Simulation summary

Within r²SCAN+D3(BJ), C20H46N2O2Zn2 (P-1, no. 2) (remark: doubtful: the cell isn't fully relaxed) is found to have a computed direct band gap of 4.419 eV.

Within r²SCAN+D3(BJ), C6Br6 (P21/c) (+1.5% biaxial strain in the (100) plane) is found to have a computed direct band gap of 2.686 eV.

C9H5F3MoO3 (P1, no. 1) (at 8 GPa) was studied in DFT (LDA), where its computed direct band gap equals 3.094 eV.

Within PBE0, tetragonal CaTiO3 (I4/mcm) (+2.4% uniaxial strain along [100]) is found to have a computed direct band gap of 4.510 eV. Experiment gives unstrained CaTiO3 (orthorhombic perovskite, Pnma) a smallest direct gap of 3.5 eV (Gamma-Gamma, approximate).

Within DFT (r2SCAN), Zn4SSe2Te (Pmm2, no. 25) (at 2 GPa) is found to have a computed direct band gap of 1.628 eV.

Within Hartree-Fock, CsHF2 (P63/mmc) is found to have a computed direct band gap of 16.19 eV.

Within r²SCAN50, AuRb4H3 (Fmmm, no. 69) (remark: doubtful: the cells may differ in a second way, such as a distortion that only some of them made, so their differences needn't come from the stated change) is found to have a computed direct band gap of 4.381 eV.

Within DFT (r2SCAN), MgSiO3 (P21/c, no. 14) (+2% isotropic strain within the (100) plane) is found to have a computed direct band gap of 5.562 eV. In the lab, unstrained MgSiO3 (enstatite, Pbca) shows a band gap of 8.8 eV (300 K, normal-incidence specular reflectance).

Within r²SCAN+D3(BJ), Sn2ZnO3 (P4mm, no. 99) is found to have a computed direct band gap of 1.756 eV.

Zn3Hg3Se4Te2 (P3m1, no. 156) (uniaxial strain ε = -4.5% along [0001]) was studied in DFT (r2SCAN), where its computed direct band gap equals 0.189 eV.

Within MS-PBEl, C7H6N4O (P-1, no. 2) is found to have a computed direct band gap of 2.456 eV.

alpha-Al2SrO4 (-0.5% isotropic strain within the (010) plane) was studied in revM11, where its computed direct band gap equals 11.56 eV and its median optical transition energy equals 19.29 eV. When unstrained Al2SrO4 (P21) is measured, the band gap is 6.5 eV.

Within revTPSS, massicot (PbO) (+3.6% isotropic strain within the (100) plane) is found to have a computed direct band gap of 2.313 eV. Experimentally, unstrained PbO (P4/nmm) has a smallest direct gap of 2.84 eV (300 K, optical absorption).

C16H10HgN4S4 (C2, no. 5) (at 2 GPa) was studied in r²SCAN+D4, where its computed direct band gap equals 2.517 eV.

Within M06-SX, V2Mg2O7 (P-1, no. 2) (+1.5% isotropic strain within the (001) plane) is found to have a computed direct band gap of 5.164 eV.

C18H18Br2N2O2 (P-1, no. 2) (at 2 GPa) was studied in GW (G0W0@PBEsol), where its computed direct band gap equals 5.194 eV.